DFT results

DFT (PBEsol) predicts that PbSiGe₂ (space group No. 115) (remark: without LO-TO splitting) has a highest Γ-point phonon frequency of 349 cm^-1.
DFT (PBEsol) gives B2 IrAl (space group Pm-3m) (remark: without LO-TO splitting) a highest Γ-point phonon frequency of 292 cm^-1.
DFT (PBEsol) predicts that rock-salt SrS (space group No. 225) (under uniaxial strain of +3.6% in the [111] direction) (remark: without LO-TO splitting) has a highest Γ-point phonon frequency of 181 cm^-1. Experimentally, unstrained SrS (Fm-3m) has a zone-centre TO phonon of 185 cm⁻¹.
DFT (PBEsol) predicts that zinc-blende BP (space group F-43m) (at 8 GPa) (remark: without LO-TO splitting) has a highest Γ-point phonon frequency of 846 cm^-1. As measured, BP (zinc blende, F-43m) at ambient pressure has a highest zone-centre phonon of 794 cm⁻¹ (300 K, Raman scattering).
PET-OMat-S (machine-learned potential) predicts that cubic SrCl₂ (ε_biax = +2% in the (001) plane) (remark: without LO-TO splitting) has a highest Γ-point phonon frequency of 173 cm^-1.
DFT (PBEsol) predicts that PtIrSi₂ (space group No. 123) (remark: without LO-TO splitting) has a highest Γ-point phonon frequency of 384 cm^-1.
PET-OMAD-S (machine-learned potential) gives epsilon-ZrH₂ (P = 10 GPa) (remark: without LO-TO splitting) a highest Γ-point phonon frequency of 1346 cm^-1.
PET-OMat-S (machine-learned potential) predicts that AlB2-type TiB₂ (space group No. 191) (ε_biax = -1% in the (0001) plane) (remark: without LO-TO splitting) has a highest Γ-point phonon frequency of 923 cm^-1.
DFT (PBEsol) gives Ni₃Mg₂N (space group No. 166) (remark: without LO-TO splitting) a highest Γ-point phonon frequency of 427 cm^-1.
DFT (PBEsol) predicts that hcp Ti (ε_biax = -1.2% in the (0001) plane) (remark: without LO-TO splitting) has a highest Γ-point phonon frequency of 193 cm^-1.
DFT (PBE) predicts that WGe₂Ru (space group No. 225) (remark: without LO-TO splitting) has a highest Γ-point phonon frequency of 201 cm^-1.
vdW-DF-cx predicts that delafossite GaCuO₂ (space group No. 166) (P = 10 GPa) (remark: without LO-TO splitting) has a highest Γ-point phonon frequency of 743 cm^-1. When GaCuO2 (rhombohedral delafossite, R-3m) at ambient pressure is measured, the highest zone-centre phonon is 729 cm⁻¹ (Raman spectroscopy).
DFT (PBE) gives W₂Ta (space group No. 139) (remark: without LO-TO splitting) a highest Γ-point phonon frequency of 205 cm^-1.
MACE-MPA-0 (machine-learned potential) predicts that A15 IrV₃ (remark: without LO-TO splitting) has a highest Γ-point phonon frequency of 214 cm^-1.
PET-OMAD-S (machine-learned potential) gives LuBS₃ (space group No. 167) (remark: without LO-TO splitting) a highest Γ-point phonon frequency of 828 cm^-1.
PET-OMAD-S (machine-learned potential) predicts that L12 ScGa3 (space group Pm-3m) (-2.25% biaxial strain in the (111) plane, other dimensions held) (remark: without LO-TO splitting) has a highest Γ-point phonon frequency of 276 cm^-1.
RPBE predicts that AuCd (space group P63/mmc) (on the lattice of AuSn) (remark: without LO-TO splitting) has a highest Γ-point phonon frequency of 136 cm^-1.
CHGNet 0.3.0 (machine-learned potential) gives TiCl₂ (space group No. 225) (remark: without LO-TO splitting) a highest Γ-point phonon frequency of 228 cm^-1.
DFT (PBEsol) gives AlPtLi₂ (space group No. 216) (remark: without LO-TO splitting) a highest Γ-point phonon frequency of 447 cm^-1.
DFT (PBEsol) gives Ga₂InP₃ (space group No. 119) (remark: without LO-TO splitting) a highest Γ-point phonon frequency of 356 cm^-1.
PET-OMAD-S (machine-learned potential) predicts that AlGa₂As₃ (space group No. 119) (remark: without LO-TO splitting) has a highest Γ-point phonon frequency of 364 cm^-1.
DFT (PBEsol) predicts that layered NbLiO₂ (P = 4 GPa) (remark: without LO-TO splitting) has a highest Γ-point phonon frequency of 720 cm^-1.
SevenNet-l3i5 (machine-learned potential) predicts that WMoC (space group I-4m2) (remark: without LO-TO splitting) has a highest Γ-point phonon frequency of 665 cm^-1.
DFT (PBEsol) predicts that Hf2N2S (space group P-3m1) (at 9 GPa) (remark: without LO-TO splitting) has a highest Γ-point phonon frequency of 664 cm^-1.
DFT (PBEsol) predicts that ordered Zn₀.₅Cd₀.₅Te (space group No. 115) (remark: without LO-TO splitting) has a highest Γ-point phonon frequency of 173 cm^-1.
PET-OMat-S (machine-learned potential) predicts that L12 Cu₃Pt (under uniaxial strain of +2.4% in the [001] direction) (remark: without LO-TO splitting) has a highest Γ-point phonon frequency of 224 cm^-1.
DFT (PBEsol) predicts that InGaAl2P4 (space group I-42m) (remark: without LO-TO splitting) has a highest Γ-point phonon frequency of 422 cm^-1.
DFT (PBEsol) gives Al₃NiPtCo (space group No. 99) (remark: without LO-TO splitting) a highest Γ-point phonon frequency of 367 cm^-1.
PET-OMAD-S (machine-learned potential) gives matlockite-type BaFI (remark: without LO-TO splitting) a highest Γ-point phonon frequency of 234 cm^-1.
r2SCAN meta-GGA gives CaC₂ (space group No. 139) ((100) plane strained biaxially by +2.4%, remaining dimensions unchanged) (remark: without LO-TO splitting) a highest Γ-point phonon frequency of 1888 cm^-1. Experiment gives unstrained CaC2 (I4/mmm) a highest zone-centre phonon of 1864 cm⁻¹ (powder, Raman at room temperature).
non-SCC DFTB (tight binding) gives w-BN (space group P63mc) (-1% biaxial strain in the (10-10) plane) (remark: without LO-TO splitting) a highest Γ-point phonon frequency of 985 cm^-1. Experimentally, unstrained BN (hexagonal, AA' stacking, P63/mmc) has a highest zone-centre phonon of 1366 cm⁻¹ (Raman spectroscopy).
PET-OMAD-S (machine-learned potential) predicts that Mo₂WTa (space group No. 35) (remark: without LO-TO splitting) has a highest Γ-point phonon frequency of 243 cm^-1.